DFT results

Compound; Space group; Case; Method; Work function [eV]; measured
TaC; -; film with its surfaces parallel to the (110) planes, approx. thickness 9 Å, Nb instead of the outermost Ta; DFT (PBEsol); 3.91; -
(311)-oriented face-centered cubic Cu surface; -; d_slab = 17.0 Å; DFT-LDA; 4.84; work function 4.42 eV ((311) face)
(10-11)-oriented rhombohedral CoAl4 surface; R-3m; d_slab = 9.8 Å; PW91; 3.89; -
(100)-oriented tetragonal LuNi2B2C surface; I4/mmm; d_slab = 6.8 Å; WC; 4.39; -
(11-20)-oriented trigonal Pt2NiCuAl5 surface; P3m1; d_slab = 4.0 Å; DFT (PBE); 4.23; -
IrCu2Al3; Cmmm; (010) surface, 6.3 Å film; DFT (r2SCAN); 4.78; -
CuIn4; Ccce; (110) surface, 10.9 Å film; DFT (r2SCAN); 4.21; -
Sc2In; -; film with its surfaces parallel to the (10-10) planes, approx. thickness 9 Å, Hf instead of the outermost Sc; revPBE; 3.83; -